DFT results

1. Ruddlesden–Popper Sr₃Ti₂O₇ [#139]: rigid-ion Morse (force field) volume 13 Å³/atom; vs experimental value: volume = 12.92 Å³/atom (diffraction)
2. ordered MoS₀.₅Se₁.₅ [#156], uniaxially strained by +2.4% along [0001]: PBE+D3(BJ) volume 19 Å³/atom